Simulation summary

compound & symmetry & case & lab value & theory & volume per atom [Å³/atom] \\
\hline
ZrTiPd2Si2 & R3m, No. 160 & (11-20)-plane biaxial strain: +0.8% & - & DFT-HSE06 & 17.6 \\
Sr2LiAuIn4 & Amm2, No. 38 & - & - & MACE-MPA-0 (machine-learned potential) & 26.5 \\
In5Ga3Te4Se4 & P3m1 & -1% biaxial strain in the (0001) plane & - & rev-vdW-DF2 & 30.6 \\
pyrite IrS2 & - & - & IrS2 (Pnma): volume = 16.54 Å³/atom (diffraction) & DFT (LDA) & 15.0 \\